Simulation summary

formula; symmetry; system; functional; remark; highest Γ-point phonon frequency [cm-1]; experiment
MgLaCu2; Fm-3m, #225; +3.6% biaxial strain in the (111) plane, other dimensions held; HSE; without LO-TO splitting; 203; -
rubidium tetrabromozincate (Rb2ZnBr4); I4/mmm, #139; -; HSE; without LO-TO splitting; 160; -
ReNi2; Cmcm, #63; -; GGA-PBEsol; without LO-TO splitting; 283; -
PtPd2; P-3m1; +1% biaxial strain in the (0001) plane; r²SCAN; without LO-TO splitting; 199; -
BaAg2Sn3; P6/mmm, #191; -; MACE-MPA-0 (machine-learned potential); without LO-TO splitting; 119; -
Ca4Pd4ZnAg; C2/m, #12; -; PET-OMat-S (machine-learned potential); without LO-TO splitting; 210; -
VMo2W3; P4/mmm, #123; on the lattice of VNb2W3; HSE; without LO-TO splitting; 320; -
Ga5Sb3Se3; Pmm2, #25; -; GGA-PBEsol; without LO-TO splitting; 269; -
Mo2Ru4AgAl; R-3m, #166; -3.6% uniaxial strain along [0001], other dimensions held; r²SCAN; without LO-TO splitting; 410; -
B3 beryllium telluride; -; -1.5% uniaxial strain along [110]; PET-OMat-S (machine-learned potential); without LO-TO splitting; 469; BeTe (F-43m): highest zone-centre phonon = 461 cm⁻¹ (film, Raman scattering)
Rb2Li2SeTe; P4mm, #99; -; PET-OMAD-S (machine-learned potential); without LO-TO splitting; 330; -
SrMgCu2Ga2; P-3m1, #164; -; GGA-PBEsol; without LO-TO splitting; 269; -
K2GeBr4; C2/m; on the lattice of K2SnBr4; PET-MAD-S 1.6 (machine-learned potential); without LO-TO splitting; 136; -
Mg2Zn2S3Te; R3m, #160; -0.75% biaxial strain in the (0001) plane; GGA-PBEsol; without LO-TO splitting; 393; -
RuAgZn2; P4/mmm; -; GGA-PBEsol; without LO-TO splitting; 238; -
Zr3Ti2Zn; P4/mmm; -; GGA-PBEsol; without LO-TO splitting; 229; -
ottemannite (Sn2S3); Pnma; +0.5% uniaxial strain along [010]; GGA-PBEsol; without LO-TO splitting; 309; -
ZnZrNi2; P4/mmm; -; LDA; without LO-TO splitting; 221; -
Zn3CdSSe2Te; P1; +1.6% uniaxial strain along [001]; GGA-PBEsol; without LO-TO splitting; 287; -
W2TiMoTe8; P-6m2, #187; +0.75% uniaxial strain along [11-20]; rVV10; without LO-TO splitting; 267; -
L10 TaIr; -; +1.5% uniaxial strain along [100]; LDA; without LO-TO splitting; 184; -
dititanium nitride (Ti2N); R-3m, #166; -; GGA-PBEsol; without LO-TO splitting; 636; -
AgMn2GaTe4; I-42m, #121; -; MACE-MPA-0 (machine-learned potential); "not the ground state; without LO-TO splitting"; 179; -
Al2NiSi; P63/mmc, #194; -; MACE-MPA-0 (machine-learned potential); without LO-TO splitting; 359; -